Computed values

r²SCAN+rVV10 gives PbNa2F6 in P42/mnm a volume of 14.6 Å³/atom.
r²SCAN predicts that RhThP in P63/mmc has a volume of 19.7 Å³/atom.
r²SCAN gives Ir3Pt in R-3m a volume of 14.5 Å³/atom.
GGA-PBE predicts that CuNi2S4 in Fd-3m has a volume of 15.8 Å³/atom.
r²SCAN gives Nb4B8H in Cm (without spin polarization) a volume of 8.7 Å³/atom.
optB86b-vdW predicts that moncheite (PtTe2) has a volume of 25.0 Å³/atom. Experimentally, it has a volume of 24.43 Å³/atom (diffraction).
GGA-PBE predicts that Ir3Th2Ba in Cmcm has a volume of 25.4 Å³/atom.
r²SCAN gives TaTl3Se4 in I-43m a volume of 31.7 Å³/atom.
r²SCAN predicts that Zn25CaOS25 in R3 has a volume of 19.5 Å³/atom.
r²SCAN gives Y3Zr7Pt6 in P-62m a volume of 20.9 Å³/atom.
r²SCAN gives Re10Ga11Si9 in P1 a volume of 13.7 Å³/atom.
r²SCAN gives PtNiAs in P4/nmm a volume of 14.2 Å³/atom.
r²SCAN+rVV10 gives PbPt2Yb in Pmma a volume of 21.4 Å³/atom.
r²SCAN gives SnRb2GeO3 in P213 a volume of 21.8 Å³/atom.
r²SCAN gives Re3Ge3As4 in Im-3m a volume of 16.9 Å³/atom.
r²SCAN gives Al3AuIr5Zr in I4/mmm a volume of 14.6 Å³/atom.